Simulation summary

Within PBEsol, CrMoN₂ [P6̄m2, #187] (remark: not the ground state) is found to have a DOS within ~0.2 eV of EF of 0.630 states/eV per atom, a Fermi-surface average of vF of 2.746 10⁵ m/s, a spin polarisation in the vicinity of the Fermi level of 39.23 % and a maximum local spin moment of 0.873 μ_B.
Co₂Cu₂AlGaAs₂ [Pm, #6] ((100)-plane biaxial strain: -1.2%) was studied in PBE, where its DOS within ~0.2 eV of EF equals 0.417 states/eV per atom, its energy relative to the unstrained structure equals 2.029 meV per atom and its mean in-plane stress (negative in compression) equals -1.795 GPa.
CdIn [Pmmn, #59] was studied in PBEsol, where its DOS within ~0.2 eV of EF equals 0.429 states/eV per atom.
Within LDA, Ta₂Nb₂CN₃ [I4/mmm, #139] ((001)-plane biaxial strain: +3%) is found to have a DOS within ~0.2 eV of EF of 0.497 states/eV per atom.
Within LDA, ordered Hf₀.₂₅Ti₀.₇₅Si [Pmmm, #47] is found to have a DOS within ~0.2 eV of EF of 0.535 states/eV per atom.
Within PW91, InC [Fm-3m] is found to have a DOS within ~0.2 eV of EF of 0.522 states/eV per atom and a Fermi-surface average of vF of 7.717 10⁵ m/s.
Within PBE+D3(BJ), VWN₂Se₂ [P4/mmm, #123] (+3% (001) biaxial strain, out-of-plane dimension fixed) (remark: doubtful: the average over energy may be far from the value at the Fermi level itself, and can even change the other way) is found to have a DOS within ~0.2 eV of EF of 0.596 states/eV per atom and a spin polarisation in the vicinity of the Fermi level of 17.00 %.
Ge₂C₃ [R3m, #160] ((0001)-plane biaxial strain: -3%) was studied in optB88-vdW (remark: doubtful), where its DOS within ~0.2 eV of EF equals 0.145 states/eV per atom.
Within LDA, Hf₂ZrNiSi₄ [Pm, #6] (uniaxial strain ∥ [010]: +2%) is found to have a DOS within ~0.2 eV of EF of 0.497 states/eV per atom.
Within PBEsol+SOC, a nanosheet of ordered W₀.₅Mo₀.₅Te₂ (+2% equibiaxial in-plane strain) (remark: doubtful) is found to have a DOS within ~0.2 eV of EF of 0.183 states/eV per atom.
Within PW91, TaMoS₄ [Cm, #8] ((100)-plane biaxial strain: +1.5%) is found to have a DOS within ~0.2 eV of EF of 0.439 states/eV per atom.
Within PBEsol, Fe₆CoPdNi₂ [P4mm, #99] is found to have a DOS within ~0.2 eV of EF of 0.932 states/eV per atom, a spin polarisation in the vicinity of the Fermi level of -46.35 % and a maximum local spin moment of 2.760 μ_B.
MnFePtNi [Pmmm] was studied in revPBE (remark: not the ground state), where its DOS within ~0.2 eV of EF equals 1.155 states/eV per atom, its spin polarisation in the vicinity of the Fermi level equals 7.34 % and its maximum local spin moment equals 2.966 μ_B.
Within PBEsol, ordered InSb₀.₇₅As₀.₂₅ [P3m1, #156] is found to have a DOS within ~0.2 eV of EF of 0.040 states/eV per atom.
PdNi₃Ge₂Si₂ [Pm, #6] (+2% (001) biaxial strain, out-of-plane dimension fixed) was studied in PBE, where its DOS within ~0.2 eV of EF equals 0.321 states/eV per atom, its energy relative to the unstrained structure equals 10.35 meV per atom and its mean in-plane stress (negative in compression) equals 5.875 GPa.
ZnSiP2 [P4/mmm] was studied in PBE+SOC, where its DOS within ~0.2 eV of EF equals 0.392 states/eV per atom.
MnTe (manganese(II) telluride) [P6₃/mmc, #194] was studied in PBE (remark: doubtful), where its DOS within ~0.2 eV of EF equals 0.329 states/eV per atom.
Ru₃Ir₂Co [P3̄m1, #164] (uniaxial strain ∥ [0001]: -0.75%) was studied in PBEsol, where its DOS within ~0.2 eV of EF equals 1.058 states/eV per atom, its spin polarisation in the vicinity of the Fermi level equals -6.39 %, its maximum local spin moment equals 1.226 μ_B, its energy relative to the unstrained structure equals 1.445 meV per atom and its uniaxial stress (+ tensile, − compressive) equals -4.555 GPa.
FePtNi [P3m1] (+2% biaxial strain in the (0001) plane, other dimensions held) was studied in r2SCAN, where its DOS within ~0.2 eV of EF equals 0.822 states/eV per atom, its Fermi-surface average of vF equals 4.129 10⁵ m/s, its spin polarisation in the vicinity of the Fermi level equals -59.67 % and its maximum local spin moment equals 3.109 μ_B.
Within LAK, zeta′-Au₅Sn ((0001)-plane biaxial strain: +0.75%) is found to have a DOS within ~0.2 eV of EF of 0.270 states/eV per atom.
Within LDA, ordered Sn₀.₅Ge₂.₅V₂ [I4̄, #82] is found to have a DOS within ~0.2 eV of EF of 0.953 states/eV per atom.
Ni₄MgGe [P6̄m2, #187] was studied in PBEsol, where its DOS within ~0.2 eV of EF equals 0.627 states/eV per atom.
HfNb₄N₅ [I4/mmm, #139] (external pressure of 3 GPa) was studied in PW91, where its DOS within ~0.2 eV of EF equals 0.374 states/eV per atom.
Within PBEsol, SrCdVO4 [I4mm] is found to have a DOS within ~0.2 eV of EF of 0.355 states/eV per atom, a spin polarisation in the vicinity of the Fermi level of 78.85 % and a maximum local spin moment of 0.760 μ_B.
Within PBEsol, Ti₂Au₃In₃ [Amm2, #38] (external pressure of 6 GPa) is found to have a DOS within ~0.2 eV of EF of 0.629 states/eV per atom.
Within PBEsol, Co₃NiB₂ [Fmm2, #42] is found to have a DOS within ~0.2 eV of EF of 1.214 states/eV per atom, a spin polarisation in the vicinity of the Fermi level of -52.54 % and a maximum local spin moment of 0.889 μ_B.
Ba2BiTaO6 [P4/mmm] (at 16 GPa) was studied in PBE, where its DOS within ~0.2 eV of EF equals 0.112 states/eV per atom.
Within WC, ZrCrN₂ [P6̄m2, #187] (remark: doubtful) is found to have a DOS within ~0.2 eV of EF of 0.456 states/eV per atom.
Within PBEsol, PtAgCu2 [C2/m] is found to have a DOS within ~0.2 eV of EF of 0.368 states/eV per atom, a Fermi-surface average of vF of 7.047 10⁵ m/s, a direction-averaged Drude plasma frequency of 6.284 eV and a ρ × λ (directional average) of 9.819 10⁻¹⁶ Ω m².
rock-salt TiN [Fm-3m] (+5.4% shear strain between [110] and [001]) was studied in WC, where its DOS within ~0.2 eV of EF equals 0.406 states/eV per atom, its Fermi-surface average of vF equals 7.174 10⁵ m/s, its energy relative to the unstrained structure equals 13.82 meV per atom and its tangential stress equals 8.953 GPa.
GdN (gadolinium mononitride) [Fm3̄m, #225] (external pressure of 8 GPa) was studied in r2SCAN, where its DOS within ~0.2 eV of EF equals 0.034 states/eV per atom, its spin polarisation in the vicinity of the Fermi level equals 99.47 % and its maximum local spin moment equals 6.791 μ_B. As measured, GdN (Fm-3m) has an ordered moment of 7 μB (film, 79.4 nm, for Gd, SQUID saturation magnetisation).
Mn₂Ag₄GaPb [R3̄m, #166] was studied in SCAN, where its DOS within ~0.2 eV of EF equals 0.284 states/eV per atom, its spin polarisation in the vicinity of the Fermi level equals -17.73 % and its maximum local spin moment equals 4.167 μ_B.